r2SCAN run on hexagonal Cu5Co3 in P-6m2 finished: net moment = 0.7 μB per atom
r2SCAN run on LaFeSi in P4/nmm, -0.5% uniaxial strain along [110] finished: density of states within about 0.2 eV of the Fermi level = 0.905 states/eV per atom, energy relative to the unstrained cell = 0.307 meV/atom, uniaxial stress, positive in tension = -0.945 GPa
r2SCAN run on rhombohedral Zr4SiO10 in R-3m finished: mean electron mass = 2.34 electron masses
PBE run on tetragonal VO in I4/mmm finished: volume = 10 Å³ per atom [observed: VO (Fm-3m): volume = 8.57 Å³/atom (diffraction)]